Task: estimate the hybrid DFT (HSE06) result for MnNi₇ (Fm3̄m).
Answer: C11 207.6 GPa, C12 137.2 GPa, Poisson's ratio (Voigt–Reuss–Hill average) 0.463, longitudinal sound velocity vl (polycrystalline) 4.552 km/s, vt (polycrystal) 1.200 km/s and θD from the mean sound velocity 181.6 K

Q: What does DFT (r2SCAN) give for Cs2H2FCl3 (Fmm2) (-2.4% uniaxial strain along [100])?
A: The first-shell Cs bond distance (max.) is 3.529 angstrom and the mean ε_trans is 0.652 %.

Q: What does PET-OMAD-S (machine-learned potential) give for In₂B₂As₃Sb (Cm)?
A: The θD from the mean sound velocity is 286.2 K.

Q: What does DFT (PBEsol) give for Cd₃Hg₂S₄Te (R3m)?
A: The compression modulus is 55 GPa.

Q: What does evGW0@r2SCAN give for GaAl₂Sb₃ (C222₁)?
A: The calculated VBM–CBM gap is 1.52 eV.

Task: estimate the PET-OMat-S (machine-learned potential) result for Nb₆TiPt (Pm3̄).
Answer: longitudinal sound velocity vl (polycrystalline) 5.027 km/s, vt (polycrystal) 2.375 km/s and θD from the mean sound velocity 304.1 K

Task: estimate the WC result for AgAlTe2 (P-4m2).
Answer: calculated smallest direct gap 0.531 eV
Measurements on AgAlTe2 (I-42d) find a band gap of 2.27 eV (300 K, room-temperature measurement quoted from Tell et al.).

Task: estimate the hybrid DFT (HSE06) result for BaPdSi2 (R-3m) (remark: doubtful: it includes the strain energy of another functional's geometry).
Answer: formation energy per atom -0.65 eV per atom